{"formula": "NaBiSSe", "sg": "I41md", "xc": "GGA-PBE", "formation energy [eV per atom]": -0.71}
{"formula": "TiCo2Al", "sg": "P4/mmm", "xc": "SevenNet-l3i5 (machine-learned potential)", "formation energy [eV per atom]": -0.60, "experiment": "TiCo2Al (Fm-3m): formation enthalpy -220 kJ/mol (powder, 298 K, high-temperature direct synthesis calorimetry)"}
{"formula": "tetragonal Fe1 N2 V1", "sg": "P-4m2", "xc": "PET-OMat-S (machine-learned potential)", "formation energy [eV per atom]": -0.55}
{"formula": "monoclinic Al1 As2 B4 N3", "sg": "Cm", "xc": "r²SCAN+D3(BJ)", "formation energy [eV per atom]": -0.39}
{"formula": "monoclinic ordered MgGe0.5Si0.5N2", "sg": "Pc", "xc": "GGA-PBE", "remark": "doubtful: it includes the strain energy of another functional's geometry", "formation energy [eV per atom]": -0.88}
{"formula": "rhombohedral Ge1 I3 Na1", "sg": "R3m", "xc": "DFT-LDA", "formation energy [eV per atom]": -0.90}
{"formula": "monoclinic ordered Hf0.75Zr0.25S2", "sg": "P2/m", "xc": "PBE+D3(BJ)", "formation energy [eV per atom]": -1.69}
{"formula": "tetragonal Cu1 H6 Pb2", "sg": "I4/mmm", "xc": "PET-OMAD-S (machine-learned potential)", "remark": "doubtful: it relaxed to a cell whose proportions differ from the given one's by over 8%", "formation energy [eV per atom]": 0.33}
{"formula": "cubic Al1 Mo4 Se8", "sg": "F-43m", "xc": "GGA-PBE", "remark": "doubtful: it includes the strain energy of another functional's geometry", "formation energy [eV per atom]": -0.60}
{"formula": "monoclinic O9 Pb3 Sn1 Ti2", "sg": "Pm", "xc": "r²SCAN", "remark": "doubtful: it includes the strain energy of another functional's geometry", "formation energy [eV per atom]": -2.28}
{"formula": "trigonal Al3 As2 Sb1", "sg": "P3m1", "xc": "GGA-PBEsol", "formation energy [eV per atom]": -0.29}
{"formula": "rhombohedral ordered In0.6Ga0.4Sb0.8As0.2", "sg": "R3m", "xc": "r²SCAN", "remark": "doubtful: it includes the strain energy of another functional's geometry", "formation energy [eV per atom]": -0.21}
{"formula": "monoclinic Br1 Cl2 Lu2 P1", "sg": "P2/m", "xc": "PET-OMat-S+D3(BJ) (machine-learned potential)", "formation energy [eV per atom]": -1.73}
{"formula": "orthorhombic O6 Pb1 Sr2 Ti1", "sg": "Amm2", "xc": "GGA-PBEsol", "remark": "doubtful: it includes the strain energy of another functional's geometry", "formation energy [eV per atom]": -2.43}
{"formula": "monoclinic Al1 Ga1 O3", "sg": "Cm", "xc": "SCAN", "remark": "doubtful: it includes the strain energy of another functional's geometry", "formation energy [eV per atom]": -2.74}
{"formula": "monoclinic Al1 N6 Sc5", "sg": "C2/m", "xc": "r²SCAN", "formation energy [eV per atom]": -2.01}
{"formula": "orthorhombic Al8 Co1 Ni7", "sg": "Pmmm", "xc": "LAK", "remark": "doubtful: it includes the strain energy of another functional's geometry", "formation energy [eV per atom]": -0.60}
{"formula": "rhombohedral K1 Ni1 O9 P3", "sg": "R3", "xc": "PBE+U", "formation energy [eV per atom]": -2.53}
{"formula": "cubic Cu1 Li1 S8 Ti4", "sg": "F-43m", "xc": "GGA-PBEsol", "formation energy [eV per atom]": -1.33}
{"formula": "Mo3SnS8", "sg": "P-6m2", "xc": "r²SCAN+rVV10", "remark": "doubtful: it includes the strain energy of another functional's geometry", "formation energy [eV per atom]": -0.78}
{"formula": "orthorhombic ordered Ta0.5Nb0.5WS4", "sg": "Pmm2", "xc": "DFT-LDA", "remark": "doubtful: it includes the strain energy of another functional's geometry", "formation energy [eV per atom]": -1.12}
{"formula": "monoclinic ordered Hf0.25Ti0.75O2", "sg": "C2/m", "xc": "GGA-PBE", "remark": "doubtful: it includes the strain energy of another functional's geometry", "formation energy [eV per atom]": -3.15}
{"formula": "orthorhombic Co1 Ni1 Si2", "sg": "Pmm2", "xc": "GGA-PBE", "remark": "doubtful: it includes the strain energy of another functional's geometry", "formation energy [eV per atom]": -0.45}
{"formula": "orthorhombic ordered LiGa0.5Al1.5", "sg": "Pmmm", "xc": "GGA-PBE", "formation energy [eV per atom]": 0.10}
{"formula": "monoclinic Ge1 Ni1 Pt3 Si3", "sg": "Pm", "xc": "r²SCAN+rVV10", "remark": "doubtful: it includes the strain energy of another functional's geometry", "formation energy [eV per atom]": -0.56}
{"formula": "tetragonal Nb1 O6 Sr2 Zr1", "sg": "P4/mmm", "xc": "BLYP", "formation energy [eV per atom]": -3.29}
{"formula": "monoclinic Al1 As6 Ga2 In3", "sg": "Cm", "xc": "r²SCAN", "formation energy [eV per atom]": -0.43}
{"formula": "Mo4PtNi3", "sg": "P4/mmm", "xc": "r²SCAN", "remark": "doubtful: it includes the strain energy of another functional's geometry", "formation energy [eV per atom]": -0.04}
{"formula": "trigonal C1 N2 Zr3", "sg": "P-3m1", "xc": "GGA-PBE", "remark": "doubtful", "formation energy [eV per atom]": -1.51}
{"formula": "orthorhombic NiGe", "sg": "Pnma", "xc": "GGA-PBEsol", "formation energy [eV per atom]": -0.37}
{"formula": "monoclinic Hf2 Mo1 Si4 Ti1", "sg": "Pm", "xc": "GGA-PBE", "formation energy [eV per atom]": -0.61}
{"formula": "tetragonal Li2 Sn5", "sg": "P4/mbm", "xc": "PET-OMAD-S (machine-learned potential)", "formation energy [eV per atom]": -0.24}